Calculated properties

## HMnCl3 in P-1, sheet, 1 layer
r²SCAN+rVV10 results
remark: not the ground state
formation energy: -1.21 eV/atom

## Bi2Ag2Ba in P4/nmm, (100) surface, 4.9-Å-thick slab
r2SCAN results
computed energy gap: 0.00 eV

## W3P in I-42m, Se dopant on a P site, 25% Se-doped
r²SCAN+SOC results
mean density of states in a window of roughly ±0.4 eV centred on E_F: 0.607 states/eV per atom

## TaPt2Se5Te in Cm, Sb substituting for Te, 1 in 6
SG4 results
remark: doubtful: the cells may differ in a second way, such as a distortion that only some of them made, so their differences needn't come from the stated change
mean density of states in a window of roughly ±0.4 eV centred on E_F: 0.261 states/eV per atom

## AgCaP in P-62m
LDA results
mean atomic volume: 18.6 Å³ per atom
measured: volume = 19.93 Å³/atom (diffraction)

## PtV7 in I4/mmm
PBEsol results
lowest optical-branch frequency at the BZ center (negative for an imaginary mode): 143.0 cm⁻¹

## TaZrAlO6 in P42nm, (100) surface, 4.7-Å-thick slab
LDA results
E_vac − E_CBM: 4.21 eV

## Cu2MnRb2Te4, slab model of the (110) surface, around 8 Å in thickness, indices relative to the ordered structure's axes, outermost Te exchanged for Se
SOGGA results
maximum spin magnetic moment on a single atom: 3.093 μB